First-principles data

| formula | space group | case | functional | remark | result | observed |
|---|---|---|---|---|---|---|
| Pb6CdSe7 | R-3m | - | DFT-PBE | - | hole conductivity effective mass (directional harmonic mean) 0.145 mₑ | - |
| GeSe | - | sheet | DFT-PBE | - | electron affinity 3.38 eV | - |
| Ti₂W₅ | Fmmm | ε_[100] = +2%, uniaxial | BLYP | - | D(E) averaged from about 0.2 eV below to about 0.2 eV above EF 0.916 states/eV per atom; strain energy per atom 5.375 meV atom⁻¹; σ (uniaxial, tension positive) 4.995 GPa | - |
| CdZnAl₄O₈ | F4̄3m | - | DFT-PBEsol | - | static relative permittivity 9.3 | - |
| ScInGa2O6 | R3 | - | MACE-MPA-0 (machine-learned potential) | - | K0 159 GPa | - |
| FePtCo₆ | Cmcm | - | PET-OMat-S (machine-learned potential) | - | arithmetic mean of the Voigt and Reuss shear moduli 83.20 GPa; VRH Young's modulus 213.5 GPa; isotropic Poisson ratio (VRH) 0.283; longitudinal acoustic velocity (polycrystalline average) 5.054 km s⁻¹; transverse sound velocity vt of the polycrystalline aggregate 2.780 km s⁻¹; elastic Debye temperature θD 406.9 K | - |
| hexagonal Ni₂In | - | under 6 GPa pressure | revTPSS | - | mean atomic volume 13.0 A^3/atom | Ni2In (P63/mmc) at ambient pressure: volume = 13.56 Å³/atom (diffraction) |
| CdSnO₂ | P4mm | under 2 GPa pressure | DFT (LDA) | - | calculated bandgap 0.24 eV | - |
| KMnBi | P4/nmm | - | DFT-PBE | - | largest atomic spin magnetic moment 3.843 Bohr magnetons | ordered moment = 4.5 μB (for Mn, give or take 0.1, at 8.5 K, by neutron diffraction, on a powder) |
| Ba2AlAsSe6 | P4/mmm | - | DFT-PBE | - | mean atomic volume 27.1 A^3/atom | - |
| Mn₂SbPSe₆ | R3 | +2.4% equibiaxial strain in (0001) | optB88-vdW | - | D(E) averaged from about 0.2 eV below to about 0.2 eV above EF 0.358 states/eV per atom; near-EF spin polarization 99.87 %; largest atomic spin magnetic moment 4.026 Bohr magnetons | - |
| GeSi₄C₅ | I4̄m2 | +2.4% biaxial strain parallel to (001), zero out-of-plane strain | GFN1-xTB (tight binding) | - | effective mass of electrons 0.43 mₑ | - |
| In2AlN3 | Cmc21 | - | HSE06@PBE | - | calculated Eg^dir 1.741 eV | - |
| Hf₂Si₂SeS | P4mm | +1.5% strain along [001], no Poisson relaxation | MACE-MPA-0 (machine-learned potential) | - | minimum optical phonon frequency ω_min at the Γ point (imaginary modes negative) 89.31 cm-1 | - |
| In3Ga3PAs5 | Pmm2 | +1.5% uniaxial strain along [001] | DFT (LDA) | - | calculated bandgap 0.00 eV | - |
| osmium | P6₃/mmc | - | DFT-PBE | - | minimum optical phonon frequency ω_min at the Γ point (imaginary modes negative) 162.6 cm-1 | - |
| ilmenite-type ZnSnO3 | R-3 | - | revPBE | doubtful: it includes the strain energy of another functional's geometry | ΔE relative to R32 -7.36 meV atom⁻¹ | - |
| 4H-zinc sulphide | P6₃mc | -0.8% equibiaxial strain in (0001) | HSE06@PBE | - | calculated Eg^dir 3.454 eV | unstrained ZnS (4H, P63mc): band gap = 3.85 eV |
| YSc₂InN₄ | R3m | +1.5% equibiaxial strain in (0001) | DFT-r2SCAN | - | calculated Eg^dir 2.073 eV | - |
| NiAuCu₂Sn₄ | P3m1 | - | SevenNet-l3i5 (machine-learned potential) | - | arithmetic mean of the Voigt and Reuss shear moduli 19.80 GPa; VRH Young's modulus 55.00 GPa; C11 102.6 GPa; C12 76.71 GPa; C13 65.26 GPa; C33 122.7 GPa | - |
| Au₇Ag₃Sn₂Bi₃ | P3m1 | under 6 GPa pressure | DFT-PBE | - | (V − V0)/V0 -6.710 % | - |
| InGaN2 | P-4m2 | - | DFT-r2SCAN | - | mean atomic volume 13.5 A^3/atom | - |
| δ-Ni₂Al₃ | P3̄m1 | - | PW91 | - | mean atomic volume 13.9 A^3/atom | - |
| YGaAlN₃ | Imm2 | constrained to the InGaAlN₃ lattice | DFT-PBE | - | nearest-neighbor distance averaged over all atoms 2.062 Å; average distance from the Y site to its 6 nearest neighbors 2.289 Å | - |